Computed values

We ran PBEsol on the point defect Ge(Fe)^0 (site 2 of 2) in Fe6GaGe in P-6m2 (24-atom cell, from the pure elements) and found that its defect formation energy is 0.62 eV.
We ran PBEsol on the (001) surface of Nb2WMo8 in C2/m (13.6 Å film) and found that its workfunction is 3.81 eV.
We ran r2SCAN on the (111) surface plane of Ba2OsH6 in Fm-3m (9.2 Å film) and found that its surface energy σ is 0.44 J/m^2.
We ran r2SCAN+rVV10 on Mg substituting for Au in Na3AuO2 in P42/mnm (1 in 8) (remark: doubtful: it includes the strain energy of another functional's geometry) and found that its substitutional energy is -0.98 eV.
When an ultrathin sheet of zirconium diselenide (ZrSe2) in P-6m2 (5 layers) is calculated with HSE03, the electron affinity is 5.49 eV. When ZrSe2 (P-3m1) is measured, the electron affinity is 5.02 eV ((001) face, photoemission threshold minus known band gap).
When Ta8Ag in I4/mmm is calculated with PET-OMAD-S (machine-learned potential), the GH is 41.38 GPa, the Hill-averaged Young's modulus is 115.4 GPa, the elastic constant C11 is 213.3 GPa, the elastic constant C12 is 161.9 GPa, the elastic constant C13 is 167.8 GPa and the elastic constant C33 is 215.5 GPa.
We ran HSE06 on TiSnS3Se in Imm2 (remark: doubtful) and found that its calculated minimum direct band gap is 0.346 eV.
We ran r2SCAN on Te substituting for P (next to 1 Si) in ZrSiP2 in P1 (1 in 14) and found that its cell parameter a is 3.657 Å, its lattice constant b is 3.748 Å, its c-axis lattice parameter is 5.428 Å, its average distance from the dopant site to its nearest neighbor is 2.485 Å and its change in average atomic volume is 3.022 %.